Computed values

Crystal, Symmetry, Case, Method, Remark, Result, experimental value
C15 ZrNi2, -, -, PBEsol, -, density of states within about 0.4 eV of the Fermi level 1.056 states/eV per atom, -
BiInMn2O6, R3, "Co incorporated on the Mn sublattice (site 1 of 2), sublattice concentration 1/8", r2SCAN, -, largest spin moment on one atom 3.834 μB, -
LaCu2GaGe, P4/nmm, "(1 0 0) surface, 4.2-Å-thick slab", LDA, doubtful: it includes the strain energy of another functional's geometry, surface energy 1.48 J/m2, -
tetragonal perovskite KNbO3, -, "Hf incorporated on the Nb sublattice, sublattice concentration 1/6", HSE06, "doubtful: the moment doesn't fit the electron count, so bands are partly filled on this k-mesh", calculated widest gap near the Fermi level 3.145 eV; calculated gap between filled and empty levels 0.000 eV; net spin moment of the cell 0.500 μB; largest spin moment on one atom 0.058 μB, -
Nb2VB6, R-3m, -, PBEsol, -, formation energy -0.77 eV/atom, -
HfSnTe2, P4mm, -, optB88-vdW, -, density of states within about 0.4 eV of the Fermi level 0.669 states/eV per atom, -
Ba2InGa3, Fmmm, "neutral In-on-Ga antisite (site 1 of 2), 24-atom cell", optB88-vdW, -, density of states within about 0.4 eV of the Fermi level 0.634 states/eV per atom, -
La2CoZnBi, P4/mmm, "Au incorporated on the Zn sublattice, sublattice concentration 1/6", SevenNet-l3i5 (machine-learned potential), -, substitution energy -0.30 eV, -
CePdAl3, I4mm, "(1 0 0) surface, 8.5-Å-thick slab", HSE06, -, calculated band gap 0.00 eV, "bulk CePdAl3 (alloy, I4mm): band gap = 0 eV (metallic, no gap)"
Ni2AuCu, P4mm, "(110) surface, 7.7 Å film", BEEF-vdW, doubtful: it includes the strain energy of another functional's geometry, surface energy 1.41 J/m2, -
Sr2CaInN, P4/mmm, "La substituting for Sr, 1 in 16", vdW-DF2, doubtful: it includes the strain energy of another functional's geometry, substitution energy -0.90 eV, -
Sc2N, R-3m, "neutral N vacancy (site 2 of 2), 24-atom cell, N-rich growth conditions", HSE06, doubtful: it includes the strain energy of another functional's geometry, formation energy 4.64 eV, -